DFT results

Calculations on triclinic SnTiNb₂S₈ [P1̄] (+3% strain applied along the [001] axis) with HSE06+D3(BJ) yield an average volume per atom of 19.7 A^3/atom.
With DFT (r2SCAN), we obtain for orthorhombic AlGaScN₃ [Imm2] (+0.75% strain applied along the [010] axis) an average volume per atom of 9.8 A^3/atom.
With DFT (PBEsol), we obtain for tetragonal AgBaP [I4₁md] an average volume per atom of 25.0 A^3/atom. Measurements on AgBaP (P63/mmc) find a volume of 25.76 Å³/atom (diffraction).
Calculations on ZnAlBO4 [I-4] (at 4 GPa) with DFT (r2SCAN) yield an average volume per atom of 9.9 A^3/atom.
Calculations on MgAl2B2O7 [R32] with N12 yield an average volume per atom of 11.6 A^3/atom.
With OFR2, we obtain for trigonal W₂PtCoP₄ [P3̄m1] an average volume per atom of 14.0 A^3/atom.
With PET-OMat-S (machine-learned potential), we obtain for monoclinic InZnAgSe₃ [Cm] an average volume per atom of 27.1 A^3/atom.
Calculations on trigonal Ti₂Ta₄C₃ [P31m] with r2SCAN+SOC yield an average volume per atom of 13.5 A^3/atom.
Calculations on Lu3C [Immm] with PET-OMat-S (machine-learned potential) yield an average volume per atom of 23.1 A^3/atom.
Calculations on tetragonal Ru₃Nb₂ [I4/mmm] with PET-OMat-S (machine-learned potential) yield an average volume per atom of 16.0 A^3/atom.
Calculations on tetragonal AlGa₂NAs₂ [I4̄m2] with DFT (r2SCAN) yield an average volume per atom of 18.4 A^3/atom.
Calculations on orthorhombic Zn₃MgS₄ [Amm2] with r2SCAN-L yield an average volume per atom of 20.3 A^3/atom.
With DFT-LDA, we obtain for In3GaP2Sb2 [Cm] (at 2 GPa) an average volume per atom of 26.7 A^3/atom.
Calculations on orthorhombic Al₂GaZnIr₂Ti₃ [Amm2] with hybrid DFT (HSE06) yield an average volume per atom of 15.0 A^3/atom.
With HISS, we obtain for monoclinic CuMgKS₂ [P2/c] an average volume per atom of 24.2 A^3/atom.
Calculations on Cu3Au-type Ir₃Nb (+2% strain applied along the [110] axis) with hybrid DFT (HSE06) yield an average volume per atom of 14.8 A^3/atom. Experimentally, unstrained Ir3Nb (Pm-3m) has a volume of 14.75 Å³/atom (diffraction).
With PET-OMAD-S (machine-learned potential), we obtain for MgCd3S4 [P-43m] an average volume per atom of 24.2 A^3/atom.
With PET-OMat-S (machine-learned potential), we obtain for SrAg2InGe [Imm2] an average volume per atom of 24.1 A^3/atom.
Calculations on trigonal barium silicide [P3̄m1] ((0001) biaxial strain, ε = +1.5%) with PET-OMAD-S (machine-learned potential) yield an average volume per atom of 24.9 A^3/atom. As measured, unstrained BaSi2 (P-3m1) has a volume of 25.20 Å³/atom (diffraction).
With DFT (r2SCAN), we obtain for trigonal WTa₅ [P3̄m1] an average volume per atom of 17.6 A^3/atom.
Calculations on MgTi2Zr [P4mm] with WC yield an average volume per atom of 19.4 A^3/atom.
With DFT (r2SCAN), we obtain for rhombohedral Al₃Ga₄As₃Sb₄ [R3m] an average volume per atom of 26.4 A^3/atom.
Calculations on tetragonal Ga₂SbSe₄ [I4/m] with PET-MAD-S 1.6 (machine-learned potential) yield an average volume per atom of 27.1 A^3/atom.
Calculations on monoclinic HgCd₃S₃Se [Pm] with HSE12s yield an average volume per atom of 26.4 A^3/atom.
Calculations on CuAu-ordered copper indium disulfide ((110) biaxial strain, ε = -1.5%) with LC-ωPBE yield an average volume per atom of 20.4 A^3/atom. When unstrained CuInS2 (I-42d) is measured, the volume is 21.04 Å³/atom (diffraction).
With DFT (PBEsol), we obtain for hexagonal Ni₅Co [P6̄2m] an average volume per atom of 10.4 A^3/atom.
With DFT (r2SCAN), we obtain for MnS [Cmc21] an average volume per atom of 21.4 A^3/atom. As measured, MnS (F-43m) has a volume of 21.95 Å³/atom (diffraction).
Calculations on monoclinic Ti₆CdLi₂C₃ [Cm] with hybrid DFT (HSE06) yield an average volume per atom of 14.8 A^3/atom.
Calculations on monoclinic W₂MoN₃ [Cm] with DFT (PBEsol) yield an average volume per atom of 10.0 A^3/atom.
With optB88-vdW, we obtain for LaHI2 [P63/mmc] an average volume per atom of 30.1 A^3/atom.
With DFT (PBEsol), we obtain for Cd2Zn3S4Se [I-4m2] an average volume per atom of 21.9 A^3/atom.
With PET-MAD-S 1.6+D3(BJ) (machine-learned potential), we obtain for tetragonal HfZnCu₂S₄ [I4̄2m] ((001) biaxial strain, ε = +1.6%) an average volume per atom of 19.5 A^3/atom.